Simulation summary

[hybrid DFT (HSE06)] Cs2AgF4 (Cmce): calculated electronic band gap = 2.68 eV; vs expt.: Cs2AgF4 (phase not stated): optical gap 2.2 eV (charge-transfer absorption, optical absorption)
[LAK] BeTe (F-43m): lattice parameter a = 5.722 Å; vs expt.: a = 5.627 Å (zincblende)
[SCAN] type-II clathrate Na3Si17: lattice parameter a = 14.664 Å; vs expt.: a = 14.712 Å (clathrate-II, 300 K, synchrotron powder XRD)
[HLE17] AgNbO3 (Pbcm), on the r2SCAN structure: calculated minimum vertical gap between the valence and conduction bands = 2.15 eV; vs expt.: band gap 2.8 eV (polycrystal, UV-vis absorption)
[revTPSS] rocksalt barium monoselenide: volume per atom = 36.5 A^3/atom; vs expt.: volume 35.94 Å³/atom (diffraction)
[PBE+D3] calcium gadolinium oxoborate (Cm): isotropic shear modulus = 41.8 GPa, Young's modulus of a randomly oriented polycrystal = 110 GPa, aggregate Poisson's ratio = 0.321, c11 = 166 GPa, c12 = 66.1 GPa, c13 = 80.9 GPa
[r2SCAN+D4] elemental sodium (Im-3m): isotropic shear modulus = 2.93 GPa, Young's modulus of a randomly oriented polycrystal = 7.80 GPa, aggregate Poisson's ratio = 0.332, c11 = 8.8 GPa, c12 = 7.2 GPa, c13 = 7.2 GPa; vs expt.: shear modulus 2.53 GPa (bcc, 298 K), Young's modulus 6.8 GPa (bcc, 298 K), Poisson's ratio 0.315, C11 7 GPa (bcc, single crystal, 298 K), C12 6.2 GPa (single crystal, 298 K, adiabatic)
[AM05] CsCl-type TiCo: enthalpy of formation = -0.39 eV per atom; vs expt.: formation enthalpy -82.6 kJ/mol (298 K, direct synthesis calorimetry)
[G0W0 and the Wannier-Mott model, for the lowest exciton, which may be dark or indirect] filled skutterudite CeFe4P12 (Im-3), on the r2SCAN structure (remark: estimated for the indirect exciton, with the direct one at 0.95 eV, and with the binding by the Wannier–Mott model): calculated optical gap E_opt = 0.73 eV; vs expt.: band gap 0.13 eV (filled skutterudite, single crystal, fit to activated behaviour)
[rev-vdW-DF2] dicobalt boride (I4/mcm): volume per atom = 8.6 A^3/atom; vs expt.: volume 8.85 Å³/atom (diffraction)
[rVV10] delafossite copper(I) gallium oxide: volume per atom = 11.6 A^3/atom; vs expt.: volume 11.32 Å³/atom (diffraction)
[hybrid DFT (HSE06)] hcp elemental cadmium: lattice parameter a = 3.015 Å, lattice parameter c = 5.636 Å; vs expt.: a = 2.979, c = 5.618 Å (HCP)
[G0W0 from HSE06] demicheleite-(Br) (bismuth thiobromide) (Pnma), on the r2SCAN+rVV10 structure: calculated minimum vertical gap between the valence and conduction bands = 3.18 eV; vs expt.: BiSBr (Pnma): smallest direct gap 2.25 eV (nanostructure, optical absorption)
[PBE+D3] barite-type plumbous sulfate (remark: D3 may have made this false): calculated minimum vertical gap between the valence and conduction bands = 4.22 eV
[BLYP] C14 ScMn2 (P63/mmc): volume per atom = 14.4 A^3/atom
[HSEsol] Cs1 Gd1 Hg1 Se3 (Cmcm): lattice parameter a = 4.261 Å, unit-cell parameter b = 15.833 Å, lattice parameter c = 11.053 Å; vs expt.: a = 4.276, b = 15.877, c = 11.114 Å (153 K, diffraction, on the paper's own axes)
[PET-OMATPES (a learned potential that was trained on r2SCAN), at its own relaxed structure and not DFT's] indium sesquitelluride (Imm2): enthalpy of formation = -0.46 eV per atom; vs expt.: In2Te3 (F-43m): formation enthalpy -47 kcal/mol (298 K)
[revPBE] carlinite (dithallium sulfide): enthalpy of formation = -0.38 eV per atom; vs expt.: Tl2S (anti-CdI2 type): formation enthalpy -97 kJ/mol
[RPBE] B1 lanthanum monophosphide: volume per atom = 28.4 A^3/atom; vs expt.: volume 27.18 Å³/atom (diffraction)
[DFT-PBEsol] rocksalt caesium hydride: lattice parameter a = 6.248 Å; vs expt.: a = 6.376 Å (diffraction)
[PET-OMat, harmonic, on a structure that the potential relaxed and DFT didn't] aluminium arsenide: transverse optical phonon frequency at the Γ point = 348 1/cm; vs expt.: zone-centre TO phonon 361.7 cm⁻¹ (zincblende, 300 K)
[vdW-DF2] cubic tantalum(III) nitride: lattice parameter a = 4.511 Å; vs expt.: a = 4.336 Å (δ, NaCl type, 298 K)
[r2SCAN0] Ni2In-type MnPtGa: spin magnetic moment μS on the manganese atom = 4.39 μB
[HSEsol] β-lithium metagallate: high-frequency relative permittivity = 3.00; vs expt.: electronic permittivity 3.05 (along a)